DFT results

crystal  functional  volume [Å³/atom]  measured
cubic perovskite lanthanum titanium trioxide  PET-MAD-S 1.6 (machine-learned potential)  12  volume 12.05 Å³/atom (diffraction)